{"compound": "IrCo₃Fe₂Ti₆", "space_group": "I4mm, No. 107", "system": "(110)-plane biaxial strain: -4.5%", "method": "r²SCAN", "net magnetization [μ_B/atom]": 0.30}
{"compound": "CrNaSe₂", "space_group": "R3̄m, No. 166", "method": "HSE06", "net magnetization [μ_B/atom]": 0.75, "lab value": "saturation moment per atom = 0.75 μB (single crystal, in a saturating field, 2 K, SQUID magnetometry)"}